At the HSE06 hybrid DFT level, Ca2ZrO4 (Pbam) shows a unit-cell edge length a of 5.711 Å, a lattice constant b of 9.878 Å and a c of 3.281 Å.
According to r2SCAN meta-GGA, Sn-site Pb in chalcopyrite CdSnAs2 (1 out of 10) has a unit-cell edge length a of 6.162 Å, a c of 12.04 Å, a mean dopant–neighbour distance over the 4 closest atoms of 2.714 Å and a relative change in volume per atom of 0.551 %.
According to DFT (PBEsol), a neutral Ag-on-Bi antisite in AgZnBi (C2/m) (24 atoms/cell) has a density of states within about 0.4 eV of the Fermi energy of 0.327 states/eV per atom.
According to vdW-DF, eta-AuSn4 (Ccce) has a volume of 28.6 Å^3/atom. Experiment gives AuSn4 (Aea2) a volume of 24.84 Å³/atom (diffraction).
According to r2SCAN meta-GGA, a Ti4TaN4(100) slab (I4/m) (d_slab = 6.6 Å) has a mean NN distance of 1.997 Å, a slab thickness between the outermost nuclei of 6.004 Å and a minimum nearest-neighbour distance of 1.939 Å.
At the v2-sregTM level, G-phase Ti6Ni7Al16 shows a density of states within about 0.4 eV of the Fermi energy of 0.416 states/eV per atom.
According to r2SCAN meta-GGA, a BaMg2As2(100) slab (I4/mmm) (d_slab = 17.2 Å) has an electron affinity of 3.14 eV.
At the DFT (PBEsol) level, Se-site Sb (site 1 of 3) in Ag3PSe4 (Pmn2_1) (1 out of 16) shows a substitution energy of 0.98 eV.
At the HSE06 hybrid DFT level, Zr-site Hf (13-fold site) in Zr6Sn2O (P4/mnc) (1 out of 24) shows a density of states within about 0.4 eV of the Fermi energy of 0.474 states/eV per atom.
According to v2-sregTM, Mg3Zr2Ga3 (Pmmm) has a density of states within about 0.4 eV of the Fermi energy of 0.351 states/eV per atom.
At the DFT (PBEsol) level, Pt-site Ir (next to 3 Ag and 9 Pt) in Pt3Ag2 (P-3m1) (1 out of 21) shows a density of states within about 0.4 eV of the Fermi energy of 0.829 states/eV per atom.
According to r²SCAN+D3(BJ)-ATM, Si-site In in SrCu2SiS4 (I-42m) (1 out of 4) (remark: doubtful) has a net spin magnetisation per cell of 0.903 μB.
According to DFT (PBEsol), TaNbCrRu (P4mm) has a volume of 14.9 Å^3/atom.
At the DFT (PBEsol) level, Co2NiB (I-4) shows a heat of formation of -0.22 eV atom⁻¹.
According to r2SCAN meta-GGA, PtIn2 (I4/mcm) has a calculated band gap of 0.00 eV.
According to HSE06 hybrid DFT, Ca4Ag4Bi3Sb (Pm) has a heat of formation of -0.69 eV atom⁻¹.